Simulation summary

PBE+D3(BJ) gives Ga3PAs2 (#156) a shear modulus (Hill average) of 44.23 GPa, a Young's modulus (Hill average) of 110.8 GPa, an elastic constant C11 of 141.5 GPa, an elastic constant C12 of 45.48 GPa and an elastic constant C13 of 36.74 GPa.
DFT-PBEsol predicts that ordered In0.25Ga0.25Al0.5As0.75Sb0.25 (#4) (under 1.5 GPa) has a computed band gap of 0.7 eV.
PBE+D3(BJ) gives ZrSiTe (#129) ((100) biaxial strain, ε = +0.5%) (remark: without LO-TO splitting) a top optical phonon of 339 cm⁻¹.
PBE+D4 predicts that K2NaGaP2 (#72) (+3% [010] uniaxial strain) has a mean electron mass of 0.17 electron masses.
DFT-r2SCAN predicts that Sn2Ge3 (Cm) has a shortest distance from Ge to its first shell of neighbours of 2.457 Å and a longest distance from Ge to its first shell of neighbours of 2.685 Å.
DFT-PBE predicts that ordered Ta0.5Nb0.5VO5 (#6) has a mean electron mass of 2.25 electron masses.
revPBE+D3(BJ)+SOC gives CuAu-ordered GaP0.5As0.5 a computed band gap of 1.2 eV. Experiment gives GaP0.5As0.5 (alloy, F-43m) a band gap of 2.0 eV (300 K).
optB86b-vdW gives Ge2CoZnS4 (#123) a density of states within about 0.2 eV of the Fermi level of 0.490 states/eV per atom and a spin polarisation near the Fermi level of -48.59 %.
DFT-r2SCAN predicts that ordered AgAl0.5Ga0.5S2 (#82) has a volume of 21 Å³ per atom.
rigid-ion Morse (force field) gives ordered Zr0.25Ti0.75O2 (#65) a lowest optical phonon at the zone centre (negative if imaginary) of 200.5 cm⁻¹.
MACE-MPA-0 (machine-learned potential) gives KCu2AuO2 (#44) a volume of 19 Å³ per atom.
RPBE+D3 predicts that ordered In0.5Ga0.5Se0.5Te0.5 (#160) has a volume of 31 Å³ per atom.
PET-OMat-S (machine-learned potential) gives AgBeP (#129) (remark: without LO-TO splitting) a top optical phonon of 543 cm⁻¹.
DFT-PBE gives ordered Cd0.5Zn0.5O (#8) ((001) biaxial strain, ε = -1%) a lattice constant a of 12.52 Å, a lattice constant b of 3.410 Å, a lattice constant c of 8.376 Å, a density of 6.024 g/cm³, a mean distance to the nearest neighbour of 2.066 Å and a shortest distance from Cd to its first shell of neighbours of 2.167 Å.
DFT-PBE gives YInN2 (R-3m) an energy of formation of -0.7 eV per atom.
LAK predicts that ordered MoS1.5Se0.5 (#156) has a hole mass (harmonic mean over directions) of 0.733 m_e.
DFT-PBEsol gives RuNiSi4 (R-3m) (at 2 GPa) a density of states within about 0.2 eV of the Fermi level of 0.343 states/eV per atom.
DFT (LDA) predicts that Ni2AuSn (#123) ((001) biaxial strain, ε = +2.4%) has a density of states within about 0.2 eV of the Fermi level of 0.467 states/eV per atom, a mean Fermi velocity of 4.484 10⁵ m/s, an energy relative to the unstrained cell of 5.080 meV/atom and a mean in-plane stress, positive in tension of 2.179 GPa.
RPBE gives BaPbTi2O6 (Pmm2) (on the lattice of BaPbZr2O6) a computed band gap of 1.8 eV.
DFT-PBE gives AlCu (#166) ((10-10) biaxial strain, ε = +0.5%) a lattice constant c of 25.10 Å, a density of 5.341 g/cm³, a mean distance to the nearest neighbour of 2.571 Å, a shortest distance from Al to its first shell of neighbours of 2.571 Å, a longest distance from Al to its first shell of neighbours of 2.844 Å and a strain normal to the (10-10) plane of -0.626 %. As measured, unstrained AlCu (body-centered orthorhombic) has a density of 5.13 g/cm³.
DFT-PBE gives Ge3STe2 (I4/mmm) an energy of formation of -0.1 eV per atom.
DFT-PBE gives Ta2O5 (#65) (-1% [010] uniaxial strain) an energy relative to the unstrained cell of 1.238 meV/atom and a uniaxial stress, positive in tension of -2.634 GPa.
DFT-PBEsol predicts that ordered Ta0.5Nb0.5WMo (#38) ((100) biaxial strain, ε = -1.6%) has a density of states within about 0.2 eV of the Fermi level of 0.471 states/eV per atom, an energy relative to the unstrained cell of 13.37 meV/atom and a mean in-plane stress, positive in tension of -8.286 GPa.
PET-OMat-S (machine-learned potential) predicts that ordered Hf0.5Zr0.5 (#166) has a lowest optical phonon at the zone centre (negative if imaginary) of 62.23 cm⁻¹.